Simulation summary

InSbGeTe4 (R3m, rhombohedral), -2% biaxial strain parallel to (0001) by r2SCAN+rVV10 (remark: doubtful: the gap is so narrow that the bands may be crossed or inverted) -> computed bandgap 0.08 eV
wolframite-type InVO4 by DD-RSH-CAM -> computed bandgap 3.97 eV
MgP2 (Pna21, orthorhombic) by hybrid DFT (HSE06) -> computed bandgap 2.07 eV
SrScAlTeSe3 (Aem2) by HISS -> computed bandgap 3.34 eV
Li2SrSnTe2Se2 (Fmm2, orthorhombic) by DD-PBE0 -> computed bandgap 2.09 eV
TaNb3Se2 (P4mm, tetragonal) by SCAN+rVV10 -> computed bandgap 0.00 eV
Heusler ScPd2Sn (Fm-3m, cubic), uniaxial strain ∥ [001]: +3%, transverse dimensions constant by rev-vdW-DF2 -> computed bandgap 0.00 eV [expt.: unstrained ScPd2Sn (Fm-3m): band gap 0 eV (a metal, no gap)]
SiSn (I212121, orthorhombic) by hybrid DFT (HSE06) -> computed bandgap 0.76 eV